compound & space group & case & experiment & method & remark & highest phonon wavenumber at q = 0 (without LO–TO splitting) [cm-1] \\
\hline
Cu1 La1 Rh1 Y1 & Amm2 & - & - & PET-OMat-S (machine-learned potential) & without LO-TO splitting & 168 \\
Al2 Ge2 O7 & C2/m & - & - & r2SCAN+D3(BJ) & without LO-TO splitting & 1149 \\
β-GaSe & P63/mmc & - & highest zone-centre phonon 306.4 cm⁻¹ (hexagonal layered (beta), single crystal, Raman scattering) & HSE06+D3 & without LO-TO splitting & 311 \\
In1 N3 Sc2 & C2/c & - & - & r²SCAN & without LO-TO splitting & 617 \\
S5 Se2 Sn7 & R$\bar{3}$m & same cell size and shape as Pb$_7$S$_5$Se$_2$ & - & GGA-PBEsol & without LO-TO splitting & 204 \\
Ca3 Ga1 O1 & Pm$\bar{3}$m & - & - & GGA-PBEsol & without LO-TO splitting & 302 \\
Ca1 Pt2 Y1 & P4/mmm & under uniaxial strain of +1.5% in the [001] direction & - & PET-OMat-S (machine-learned potential) & without LO-TO splitting & 216 \\
C8 Ge3 Mo2 Ti3 & P3m1 & same cell size and shape as Ti$_3$Mo$_2$Si$_3$C$_8$ & - & PET-OMAD-S (machine-learned potential) & without LO-TO splitting & 759 \\
Ca1 O2 & Cmcm & - & - & GGA-PBEsol & without LO-TO splitting & 898 \\
Ti4IrAu & P4/mmm & - & - & PET-OMat-S (machine-learned potential) & without LO-TO splitting & 327 \\
Al2 O4 Sr1 & Pnma & - & - & r²SCAN & without LO-TO splitting & 775 \\
Cd2Zn2S3Te & R3m & -3% biaxial strain in the (0001) plane & - & MACE-MPA-0 (machine-learned potential) & without LO-TO splitting & 309 \\